Computed values

- Ag2HgSnS4 [I-4], (100) face: r2SCAN+rVV10 surface energy 0.5 J/m²
- Ti5O6 [Cm]: r2SCAN+U energy of formation -2.8 eV per atom
- VCr2 [I4/mmm], (103) face: DFT-r2SCAN work function 4.6 eV
- YNi4Ga [Cmmm], (010) face, slab: large: BEEF-vdW, on RPBE's structures adsorption energy of H by BEEF-vdW -0.41 eV, adsorption energy of N by BEEF-vdW -0.55 eV, adsorption energy of H less that of N by BEEF-vdW 0.13 eV
- CuIn2Al2F15 [R-3c]: r2SCAN+rVV10 shear modulus 42 GPa, Young's modulus 98 GPa
- CaHg2Cd2O4(OH)Cl [C2/m]: r2SCAN+rVV10 net moment 0.0 μB per atom
- Li4MgGe2Se7 [Cc]: DFT-r2SCAN volume 24 Å³ per atom
- Zr2NbSi2 [C2/m]: DFT-r2SCAN bulk modulus 144 GPa
- GaAl2Se3 [P-3], neutral point defect Va(Se), under selenium-rich conditions: r2SCAN+D4 defect formation energy 3.6 eV
- Bi2O3 [P4/nmm]: HSE06+D3 calculated band gap 1.0 eV [lab value: Bi2O3 (α, monoclinic, P21/c): band gap 2.8 eV]
- Hg2CdTe3 [Cc]: r2SCAN+rVV10 net moment 0.0 μB per atom
- ordered BaTe0.5Se2.5 [Cmm2]: DFT-HSE06 calculated least direct gap 1.85 eV, calculated band gap with spin-orbit coupling 1.83 eV
- Pt2B [Pa-3]: DFT-r2SCAN shear modulus 47 GPa, Young's modulus 132 GPa
- NiSc6S5 [C2/m], (10-1) face: DFT-r2SCAN (remark: on (10−1), with the saddle 0.33 eV below the gas) barrier to splitting gaseous NH3 in r2SCAN 0.00 eV
- PtWO4 [P42/m]: r2SCAN+U volume 18 Å³ per atom
- LaNiGe [P4/nmm]: DFT-r2SCAN density 7.14 g/cm³, cohesive energy 4.87 eV/atom, states at Fermi level 0.766 per eV per atom
- Y17Zr2N21 [P4mm]: DFT-r2SCAN density 5.63 g/cm³, energy above competing phases 51 meV/atom, cohesive energy 6.38 eV/atom, states at Fermi level 0.14 per eV per atom
- Y2Ta2O5N2 [I4122]: DFT-r2SCAN volume 13 Å³ per atom
- NaLi8Co12Al15 [Cmmm]: DFT-r2SCAN bulk modulus 60 GPa
- Fe15Co12Cu2Ga3 [P4/mmm]: DFT-r2SCAN bulk modulus 188 GPa
- BiInSe3 [R3m]: r2SCAN+rVV10 energy of formation -0.5 eV per atom
- LiNH2 [P-421m]: vdW-DF3-opt2 calculated excess of a free layer's least direct gap over its band gap 0.00 eV, depth of a free layer's highest filled level below the vacuum's 4.87 eV, step in the vacuum level across a free layer 0.00 eV, calculated excess of a free layer's band gap over the crystal's -0.52 eV, net moment of a free layer 0 μB per nm²
- 3C-AlN: derived from VASP (r2SCAN), and from the RPA on the lowest face (on RPBE's orbitals, with r2SCAN's relaxation) Griffith toughness by the RPA 1.29 MPa √m
- Ag2In2TeS3 [C2]: HSE06+D3 calculated least direct gap 1.41 eV, calculated band gap with spin-orbit coupling 1.36 eV, density 5.43 g/cm³, energy above competing phases 52 meV/atom
- Ba3Cu2Sc2O5Te2 [I4/mmm]: DFT-HSE06 volume 19 Å³ per atom
- Y8ON7 [Fm-3m]: DFT-r2SCAN energy of formation -2.1 eV per atom
- Ba3Y2F12 [P4/mbm]: DFT-r2SCAN calculated band gap 8.0 eV
- LaZr4SbN2 [Cmcm]: DFT-r2SCAN density 6.83 g/cm³, energy above competing phases 59 meV/atom, cohesive energy 6.21 eV/atom, states at Fermi level 0.42 per eV per atom
- KLaMgTeO6 [Pc]: DFT-r2SCAN volume 12 Å³ per atom
- AgF2 [R-3m]: DFT-HSE06 calculated least direct gap 1.18 eV [lab value: AgF2 (alpha-AgF2, Pbca): band gap 2.2 eV (ceramic, spectroscopic ellipsometry)]
- BaRuO3 [P21/m]: DFT-r2SCAN bulk modulus 79 GPa
- LaBi3TeO8 [Cm]: DFT-r2SCAN volume 17 Å³ per atom